Computed values

| compound | symmetry | case | method | remark | result | observed |
|---|---|---|---|---|---|---|
| AlB4P3As2 | R3m | at 6 GPa | DFT-PBEsol | - | V/N 13.3 Å3/atom | - |
| TaW2Ru | F-43m | - | DFT-r2SCAN | - | heat of formation -0.05 eV atom⁻¹ | - |
| SrAg2PtGe | I4mm | - | PET-OMat-S (machine-learned potential) | without LO-TO splitting | top zone-centre optical mode 232 1/cm | - |
| Si6GeC5 | P31m | - | DFT-PBEsol | - | lowest zone-centre optic mode frequency (negative when imaginary) 176.6 1/cm | - |
| VNbO5 | P21/m, #11 | - | rVV10 | - | calculated band gap 1.85 eV | - |
| HfSiO4 | I41/a, #88 | at the lattice parameters of HfGeO4 | DFT-HSE06 | - | calculated direct band gap 6.545 eV | - |
| Cd2GeSiP4 | I-4, #82 | - | PET-OMAD-S (machine-learned potential) | - | bulk modulus B 76 GPa | - |
| LaRa2SbO6 | R-3, #148 | uniaxial strain ∥ [11-20]: +1.5% | DFT-r2SCAN | doubtful: the reference from which the result counts may be unsound | E(ε) − E(0) 1.198 meV per atom | - |
| Zn4BeS4Te | R3m, #160 | - | MACE-MPA-0 (machine-learned potential) | - | G_Hill 25.97 GPa; Young's modulus E in the Hill approximation 68.61 GPa; C11 97.41 GPa; C12 50.08 GPa; C13 37.67 GPa; C33 130.8 GPa | - |
| NiSi | P4/nmm, #129 | - | DFT-r2SCAN | without LO-TO splitting | top zone-centre optical mode 422 1/cm | NiSi (Pnma): highest zone-centre phonon = 398 cm⁻¹ (film, Raman scattering at room temperature) |
| Rh2Ti2AsP | P-4m2, #115 | - | SevenNet-0 (machine-learned potential) | without LO-TO splitting | top zone-centre optical mode 249 1/cm | - |
| GaBNP | Pmc21, #26 | - | DFT-HSE06 | - | calculated band gap 1.38 eV | - |
| Y3PtAl3Si2 | P-62m | - | SevenNet-0 (machine-learned potential) | - | lowest zone-centre optic mode frequency (negative when imaginary) 60.56 1/cm | - |
| LaTi2Ga2 | I4/mmm | - | DFT-PBEsol | - | lowest zone-centre optic mode frequency (negative when imaginary) 120.8 1/cm | - |
| ZrSrAs2O8 | C2/m, #12 | at 4 GPa | HSE06+BSE | - | Eb^exc of the direct-exciton ground state 0.873 eV; energy of the first bright exciton 4.755 eV; index of refraction at 589 nm (excitons included) 1.914 | - |
| CdZn3La2 | P-6m2, #187 | - | DFT-HSE06 | - | electronic density of states near the Fermi level (within about 0.4 eV) 0.711 states/eV per atom; G_Hill 22.40 GPa; Young's modulus E in the Hill approximation 58.07 GPa; highest Γ-point phonon frequency of the simulation cell 159.9 1/cm; Poisson's ratio from the Hill-averaged bulk and shear moduli 0.296; speed of sound (longitudinal, polycrystalline) 3.397 km s⁻¹ | - |
| Zn3Cd2S3Se2 | R3m, #160 | - | DFT-PBEsol | - | heat of formation -0.67 eV atom⁻¹ | - |
| Ti2NbSe6 | R-3, #148 | - | optB88-vdW+SOC | - | electronic density of states near the Fermi level (within about 0.2 eV) 0.522 states/eV per atom | - |
| TiMoSe4 | P-6m2, #187 | - | DFT-r2SCAN | doubtful: it includes the strain energy of another functional's geometry | heat of formation -0.94 eV atom⁻¹ | - |
| PdTiGe | P-6m2, #187 | - | DFT-PBEsol | - | electron-phonon resistivity at 300 K 27.7 μΩ cm | - |
| AlTiZr2 | Fm-3m, #225 | - | DFT-r2SCAN | - | calculated band gap 0.00 eV | - |
| MnCaBr5Cl | P1, #1 | - | rVV10 | - | heat of formation -1.44 eV atom⁻¹ | - |
| In3PSb2 | Imm2, #44 | - | PET-OMat-S (machine-learned potential) | - | heat of formation -0.13 eV atom⁻¹ | - |
| Ni6ZrP4 | P-6m2, #187 | - | PBEsol+DMFT | - | largest long-lived d-shell local moment in the paramagnetic state 0.039 Bohr magnetons; largest instantaneous d-shell magnetic moment 1.006 Bohr magnetons; quasiparticle mass enhancement factor m*/mb 1.187 | - |
| WVSi2 | P-6m2 | - | BEEF-vdW | - | V/N 14.2 Å3/atom | - |
| Hg3Pb3Se5Te | P3m1, #156 | - | DFT-r2SCAN | without LO-TO splitting | top zone-centre optical mode 167 1/cm | - |
| V2ZrS3Se3 | P3m1, #156 | - | rVV10 | without LO-TO splitting | top zone-centre optical mode 319 1/cm | - |
| CdPb3Se4 | C2/m, #12 | -2.25% (010) biaxial strain | DFT (LDA) | - | calculated direct band gap 0.705 eV | - |
| Au4KRbP2 | I-4, #82 | - | MACE-MPA-0 (machine-learned potential) | - | C11 22.42 GPa; C12 23.15 GPa; C13 44.87 GPa; C33 100.5 GPa; C44 -0.49 GPa | - |
| GaPdMg | I4mm, #107 | - | DFT-PBEsol | - | bulk resistivity × MFP, directional mean 11.92 10⁻¹⁶ Ω m²; ρλ perpendicular to the c-axis 10.65 10⁻¹⁶ Ω m²; ρ0λ along c 15.66 10⁻¹⁶ Ω m²; Poisson's ratio from the Hill-averaged bulk and shear moduli 0.307 | - |
| InB3As2Sb2 | C2, #5 | - | DFT-r2SCAN | - | highest Γ-point phonon frequency of the simulation cell 585.8 1/cm | - |
| In2ScY2 | Immm, #71 | - | DFT-r2SCAN | - | V/N 27.6 Å3/atom | - |